With vdW-DF3-opt2, we obtain for Hf4O4TeS3 (space group Pmm2) (remark: doubtful: the cells may differ in a second way, such as a distortion that only some of them made, so their differences needn't come from the stated change) a calculated E_gap of 0.69 eV.
With HSE06, we obtain for Sb2AsTe (space group C2/m) (P2/m order with 50% unlike pairs) a calculated E_gap of 0.00 eV.
With PBEsol+DMFT, we obtain for MnIr2Al3 (space group P4/mmm, #123) (biaxial ε∥ = -1.2%, (110) plane) a calculated E_gap of 0.00 eV.
With r2SCAN, we obtain for ZnGaF5 (space group Immm, #71) (-3% uniaxial strain parallel to [100]) a calculated E_gap of 4.84 eV.
With HISS, we obtain for SrCa4Mg (space group P4/mmm) a calculated E_gap of 0.00 eV.
Calculations on L12 titanium trialuminide (space group Pm-3m, #221) with r2SCAN yield a calculated E_gap of 0.00 eV. When TiAl3 (phase not stated) is measured, the band gap is 0 eV (metallic, no gap).
With PBEsol, we obtain for Pb5STe4 (space group R-3m, #166) (biaxial ε∥ = +1.5%, (11-20) plane) a calculated E_gap of 0.42 eV.
With PBEsol, we obtain for B1 rubidium fluoride (+1% uniaxial strain parallel to [110]) a calculated E_gap of 5.61 eV. Experimentally, unstrained RbF (Fm-3m) has a band gap of 10.3 eV.
Calculations on Ga4AlInN6 (space group Cmmm, #65) (+1.6% [001] uniaxial strain, lateral dimensions fixed) with PBEsol (remark: doubtful: the gap is so narrow that the bands may be crossed or inverted) yield a calculated E_gap of 0.06 eV.
Calculations on Mn2CoSi3 (space group Cmmm, #65) with PBEsol (remark: not the ground state) yield a calculated E_gap of 0.00 eV.
Calculations on RbKMg2BiSb (space group Aem2, #39) with HSE06 yield a calculated E_gap of 1.33 eV.
With HSE06, we obtain for EuNi4Sb2 (space group I4/mcm, #140) a calculated E_gap of 0.00 eV.
Calculations on SmSeF (space group R-3m, #166) with PBEsol yield a calculated E_gap of 0.00 eV.
With HSE06, we obtain for PtPd2Ga (space group P4/mmm, #123) a calculated E_gap of 0.00 eV.
Calculations on Cu2C2N2SeS (space group P3m1) with r2SCAN50 yield a calculated E_gap of 5.77 eV.
Calculations on Pd4Co4Si3Ge (space group Pm, #6) with HSE06 yield a calculated E_gap of 0.00 eV.
With HSE03, we obtain for Tl4SSe (space group C2/m, #12) a calculated E_gap of 0.00 eV.
Calculations on Zn4SSe3 (space group Amm2, #38) (-0.5% uniaxial strain parallel to [010]) with GLLB-SC yield a calculated E_gap of 2.47 eV.
Calculations on Na5CuAs2 (space group R-3m, #166) with PBEsol yield a calculated E_gap of 0.34 eV.
Calculations on C12H10Cl2HgN2O4 (space group P-1, #2) (external pressure of 1 GPa) with DD-PBE0 yield a calculated E_gap of 4.62 eV.
Calculations on C9H11NO3 (space group P1, #1) with optPBE-vdW yield a calculated E_gap of 3.48 eV.
With HISS, we obtain for W2Pt4Ni3 (space group C2/m, #12) (+2.4% [100] uniaxial strain, lateral dimensions fixed) a calculated E_gap of 0.00 eV.
With HSE06, we obtain for Ac2La4O8IBr (space group I4/mmm, #139) a calculated E_gap of 3.97 eV.
With GW (G0W0 from r2SCAN), we obtain for HgZn5Se2Te4 (space group P3m1, #156) a calculated E_gap of 0.80 eV.
Calculations on Mg4Zn4TeSSe6 (space group Cm, #8) with PBE0 yield a calculated E_gap of 3.02 eV.
Calculations on In3ScO6 (space group R-3, #148) (with the lattice vectors of Y3ScO6) with LAK yield a calculated E_gap of 1.94 eV.
With PBEsol, we obtain for BaPbUCoO6 (space group I-4m2, #119) (remark: doubtful: the gap is so narrow that the bands may be crossed or inverted) a calculated E_gap of 0.06 eV.
Calculations on Hf4NiAs (space group P4/mcc) with LDA yield a calculated E_gap of 0.00 eV.
Calculations on WAlO4 (space group Cmmm, #65) (-1.5% uniaxial strain parallel to [010]) with HSE06 yield a calculated E_gap of 0.00 eV.
With M06-2X, we obtain for double perovskite strontium aluminum niobate (biaxial ε∥ = +3%, (001) plane) a calculated E_gap of 7.77 eV.
Calculations on Ta2PdSi2 (space group P4/mbm) with BEEF-vdW yield a calculated E_gap of 0.00 eV.
Calculations on MnAu2Al (space group Pmmm, #47) (with the lattice vectors of MnAu2Ga) with PBEsol yield a calculated E_gap of 0.00 eV.